[DFT-HSE06] anatase-type O2Sn in I4_1/amd, #141, (001) surface plane, 10.4 Å thick (remark: doubtful: the step to a band edge, which was taken from another method's bands, may not hold here): calculated E_gap = 1.09 eV [measured: bulk O2Sn (P42/mnm): band gap 3.6 eV (300 K, optical)]
[B3LYP] BaSrHf2O6 in Cmmm: calculated E_gap = 5.47 eV
[DFT-PBE] NbO5V in Cm, #8, (010) surface plane, 5.5 Å thick: calculated E_gap = 1.71 eV
[rev-vdW-DF2] CMoN2Nb2 in P-6m2, #187, (11-20) surface plane, 5.9 Å thick: calculated E_gap = 0.00 eV
[DFT-HSE06] Al3As2Sb in Imm2, #44, (100) surface plane, 6.2 Å thick: calculated E_gap = 0.71 eV
[HSE06@PBE] wurtzite MgTe, (10-10) surface plane, 16.0 Å thick: calculated E_gap = 3.16 eV [measured: bulk MgTe (β, wurtzite, P63mc): band gap 3.49 eV (direct)]
[DFT-r2SCAN] ordered In0.5Sc0.25Al0.25N in Cm, #8, (010) surface plane, 5.2 Å thick: calculated E_gap = 1.02 eV
[PBE+D3] ordered Cd0.5Hg0.5Te in P3m1, #156, (11-20) surface plane, 9.2 Å thick: calculated E_gap = 1.19 eV
[DFT-PBEsol] ordered MgS0.5Se0.5 in R-3m, #166, (11-20) surface plane, 7.5 Å thick: calculated E_gap = 1.48 eV
[optB88-vdW] Ge3LaNb in P6_3/mmc, #194: calculated E_gap = 0.00 eV
[HSEsol] clausthalite (PbSe), (110) surface plane, 8.6 Å thick: calculated E_gap = 1.59 eV [measured: bulk PbSe (Fm-3m): band gap 0.27 eV (approximate)]
[HSE06@PBE] NaCl-type CsI, (001) surface plane, 15.3 Å thick: calculated E_gap = 4.87 eV [measured: bulk CsI (Pm-3m): band gap 6.2 eV]
[WC] HfSTe, sheet: calculated E_gap = 0.00 eV
[HSE06@PBE] LiPbOI in C2/m, (010) surface, 6.1 Å film: calculated E_gap = 3.74 eV
[MS2] ordered In0.5Al0.25Ga0.25P0.5As0.5 in Fmm2, #42: calculated E_gap = 1.15 eV
[DFT-PBEsol] zinc-blende ZnSe in F-43m, (110) surface, 11.9 Å film: calculated E_gap = 1.71 eV [measured: bulk ZnSe (zincblende, F-43m): band gap 2.7 eV (298 K)]
[DFT-PBE] AlN in Fm-3m, (001) surface, 18.2 Å film: calculated E_gap = 3.50 eV [measured: bulk AlN (2H, P63mc): band gap 6.2 eV (300 K)]
[HSE06@PBE] Ga3AlAs2P2 in Cm, (010) surface, 3.9 Å film: calculated E_gap = 2.53 eV
[DFT (LDA)] rock-salt AgCl in Fm-3m, #225, (001) surface plane, 21.8 Å thick: calculated E_gap = 0.67 eV [measured: bulk AgCl (NaCl structure, Fm-3m): band gap 3.25 eV (indirect, at low temperature)]
[DFT (LDA)] Al4CuRu in P4/mmm, #123: calculated E_gap = 0.00 eV
[PBE0@PBE] wurtzite SZn, (10-10) surface plane, 13.3 Å thick: calculated E_gap = 4.05 eV [measured: bulk SZn (2H, P63mc): band gap 3.91 eV (2 K, gap at Gamma)]
[HSE06@PBE] YInGa2Al4O12 in R3: calculated E_gap = 4.43 eV
[DFT-r2SCAN] SnGeSi4O12 in C2: calculated E_gap = 4.54 eV
[BLYP] LiSc in P4/nmm, #129: calculated E_gap = 0.00 eV
[DFT-r2SCAN] AgCuSn in I4/mmm, (001) surface, 6.3 Å film: calculated E_gap = 0.00 eV
[DFT-HSE06] HP3-S2Si: calculated E_gap = 4.37 eV
[DFT-HSE06] ordered Hf0.5Zr0.5O2 in Pban, #50: calculated E_gap = 5.93 eV
[DFT-HSE06] WMoSe3Te in C2/m, sheet, 2 layers: calculated E_gap = 1.44 eV
[DFT-PBEsol] AlAuGa, (110) film, ~11 Å thick, outermost Al replaced by Sn: calculated E_gap = 0.00 eV
[DFT-PBEsol] GeSi5 in Imm2, #44, (100) surface plane, 5.8 Å thick hydrogen-passivated film: calculated E_gap = 1.36 eV
[DFT-PBE] N2SnZn in R3m, #160, (11-20) surface plane, 5.1 Å thick: calculated E_gap = 0.25 eV
[DFT (LDA)] BiSbSnTe4 in R3m, #160, sheet, number of layers: 1: calculated E_gap = 0.68 eV